Simulation summary

We ran SCAN+rVV10 on orthorhombic LuVBiO [Pmma] and found that its maximum site-projected spin moment is 2.436 Bohr magnetons. We ran r²SCAN on orthorhombic CuZn$_{2}$AlTe$_{4}$ [Aem2] (remark: doubtful) and found that its directional harmonic mean hole mass ⟨1/m$_{h}$*⟩⁻¹ is 0.279 m_0. When Mn2Ni2PdCu [I4/mmm] (I4/mmm order with 67% unlike pairs) is calculated with PET-OMat-S (machine-learned potential), the cell volume per atom is 13 Å³ per atom. When RbK2Cu3P2 [R-3m] (+2.25% uniaxial strain along [11-20], other dimensions held) is calculated with HSE06 (remark: doubtful), the directional harmonic mean hole mass ⟨1/m$_{h}$*⟩⁻¹ is 0.894 m_0. When orthorhombic Ca$_{3}$SnF$_{2}$ [Cmcm] (at 1 GPa) is calculated with SG4 (remark: doubtful), the directional harmonic mean hole mass ⟨1/m$_{h}$*⟩⁻¹ is 1.715 m_0. When trigonal Co$_{3}$Pd$_{2}$Ni$_{3}$ [P3m1] is calculated with HSE03, the electronic density of states near the Fermi level (within about 0.2 eV) is 0.507 states/eV per atom, the spin polarization near the Fermi level is -52.90 % and the maximum site-projected spin moment is 2.173 Bohr magnetons. When Ni3Ag6Sn2Bi [P3m1] (on the lattice of Ni3Cu6Sn2Bi) is calculated with r²SCAN, the mean nearest-neighbor separation is 2.550 Å and the average distance from the Ag site to the atoms in its nearest-neighbour shell is 2.733 Å. When cubic CaSiS$_{3}$ [Pm$\bar{3}$m] is calculated with HISS, the cell volume per atom is 19 Å³ per atom. When In3Ga3PSb5 [Pmm2] is calculated with r²SCAN, the cell volume per atom is 24 Å³ per atom. When orthorhombic BaCoO$_{2}$ [Cmme] ((010) biaxial strain, ε = -0.75%) is calculated with r²SCAN (remark: doubtful: the run may have ended in a false, metastable or unconverged electronic or spin state), the electronic density of states near the Fermi level (within about 0.4 eV) is 0.652 states/eV per atom and the maximum site-projected spin moment is 2.315 Bohr magnetons. We ran r2SCANh on orthorhombic bismuth tungstate [Aea2] ((001)-plane biaxial strain: -4.5%, cell clamped out of plane) and found that its calculated bandgap energy is 2.9 eV. When triclinic Hf$_{2}$NbVN$_{4}$ [P$\bar{1}$] (P$\bar{1}$ chemical order, 60% hetero-pairs) is calculated with r²SCAN, the formation enthalpy is -1.6 eV/atom. We ran PET-OMat-S (machine-learned potential) on orthorhombic Rh$_{2}$Pd$_{3}$Pt$_{3}$ [C222] and found that its cell volume per atom is 15 Å³ per atom. When trigonal BeZn$_{5}$S$_{5}$Se [P3m1] is calculated with HSE06 (remark: doubtful: it includes the strain energy of another functional's geometry), the formation enthalpy is -0.9 eV/atom. When tetragonal RbCoC$_{4}$O$_{4}$ [I$\bar{4}$] is calculated with PBEsol, the cell volume per atom is 18 Å³ per atom. When RbCoC4O4 (C2/c) is measured, the volume is 19.09 Å³/atom (diffraction). We ran HSE06+D3 on Sb4O2S2TeSe [P1] and found that its calculated bandgap energy is 1.3 eV.